First-principles data

NaInO₂ (sodium indium oxide) in R3̄m, no. 166 was studied in HSE06@PBE, where its computed smallest direct gap equals 3.599 eV. As measured, NaInO2 (R-3m) has an optical gap of 3.85 eV (from a Tauc plot, at an unstated temperature, by diffuse reflectance, on a powder).
Within HSEsol, pyrite FeS₂ in Pa3̄, no. 205 is found to have a computed smallest direct gap of 1.792 eV.
Within r2SCAN, GaAlN2 in P4/mmm (-3% uniaxial strain along [001], other dimensions held) is found to have a computed smallest direct gap of 2.980 eV.
α-GaN (pressure: 12 GPa) was studied in HSE06@PBE, where its computed smallest direct gap equals 3.657 eV. When GaN (P63mc) at ambient pressure is measured, the band gap is 3.44 eV (direct).
YAuO2 in P63/mmc was studied in HSE06, where its computed smallest direct gap equals 3.650 eV.
Within HSE06, HfSiC₂ in R3m, no. 160 ((0001) plane strained biaxially by -2.4%) is found to have a computed smallest direct gap of 1.989 eV.
Within HSE06@PBE, cubic BN ((001) plane strained biaxially by +1%) is found to have a computed smallest direct gap of 10.38 eV. In experiments on BN (hexagonal layered, P63/mmc), the smallest direct gap is 6.36 eV (film, 300 K, photocurrent excitation spectroscopy).
Within TASK, delafossite CuScO₂ in R3̄m, no. 166 ((101̄0) plane strained biaxially by +3%) is found to have a computed smallest direct gap of 2.889 eV. Experimentally, unstrained CuScO2 (3-layer polytype, R-3m) has an optical gap of 3.88 eV (powder, UV-vis absorption spectra).